DFT results

ordered Mo₀.₇₅W₀.₂₅S₃ in P4 by r²SCAN+rVV10 (remark: doubtful: it includes the strain energy of another functional's geometry) → enthalpy of formation -0.48 eV/atom
ThCr2Si2-type Co₂LaP₂, at a pressure of 6 GPa by WC → DOS within ~0.2 eV of E_F 0.643 states/eV per atom, spin polarization P close to the Fermi level 31.99 %, maximum local spin moment 0.520 μB; vs expt.: Co2LaP2 (I4/mmm) at ambient pressure: ordered moment = 0.46 μB (single crystal, for Co, 2 K, spontaneous magnetisation per Co)
2H-CuO₂Sc by DFT (r2SCAN) → lattice parameter a 3.216 angstrom, lattice parameter c 11.35 angstrom, crystal density 4.589 g/cm3, average nearest-neighbor distance 1.895 angstrom, minimum first-shell distance around O 1.821 angstrom, largest O–ligand distance in the first coordination shell 1.821 angstrom; vs expt.: a = 3.217, c = 11.405 Å (200 K, diffraction)
AgIn₃Rh₂ in P4/mmm by hybrid DFT (HSE06) → DOS within ~0.2 eV of E_F 0.311 states/eV per atom
CdAs₂ (cadmium diarsenide) in I4₁22 by DFT (r2SCAN) → modulus of rigidity (Hill average) 22.03 GPa, Young's modulus E in the Hill approximation 56.81 GPa, elastic constant C11 52.92 GPa, elastic constant C12 38.93 GPa, elastic constant C13 34.27 GPa, elastic constant C33 92.44 GPa
InN₂SSc₄ in P6̄m2, in the unit cell of Sc₄InC₂S by DFT (r2SCAN) → DOS within ~0.2 eV of E_F 0.470 states/eV per atom
ordered PbSe₀.₇₅Te₀.₂₅ in C2/m by HSEsol → V/N 29.5 Å³/atom
ordered Cs₀.₂₅Rb₀.₅K₀.₂₅H in P4/mmm by hybrid DFT (HSE06) → theoretical energy band gap 3.16 eV